* ordered In0.5Ga0.5N (R-3m, no. 166), +1.6% (10-10) biaxial strain, out-of-plane dimension fixed: HSE06 calculated smallest direct gap 1.591 eV; vs expt.: In0.5Ga0.5N (alloy, wurtzite, P63mc): band gap = 1.75 eV (film, 295 K, optical absorption)
* ZrSn3S8 (R-3m, no. 166): PET-MAD-S 1.6 (machine-learned potential) shear modulus (Hill average) 27.10 GPa, Young's modulus (Hill average) 67.49 GPa, elastic constant C11 87.79 GPa, elastic constant C12 28.42 GPa, elastic constant C13 19.58 GPa, elastic constant C33 87.02 GPa
* In2Ga4NP4As (P1), -1% biaxial strain in the (100) plane: HSE06 calculated band gap 1.1 eV
* Li2Sn2BrCl5 (P1, no. 1): MACE-MPA-0 (machine-learned potential) shear modulus (Hill average) 5.17 GPa, Young's modulus (Hill average) 12.86 GPa, Poisson's ratio (Hill average) 0.245, longitudinal speed of sound in a polycrystal 2.227 km/s, transverse speed of sound in a polycrystal 1.294 km/s, elastic Debye temperature 141.8 K
* BeO (P42/mnm), -2% biaxial strain in the (110) plane: CAM-B3LYP calculated band gap 12.8 eV; vs expt.: unstrained BeO (P63mc): band gap = 10.6 eV
* LaRh2B2C (I4/mmm, no. 139): r²SCAN+rVV10 energy of formation -0.7 eV/atom
* Ti3NbCN3 (Pmm2, no. 25): HSE06 density of states within about 0.2 eV of the Fermi level 0.307 states/eV per atom
* CaInCl3 (Cmcm, no. 63): evGW@r²SCAN calculated band gap 5.9 eV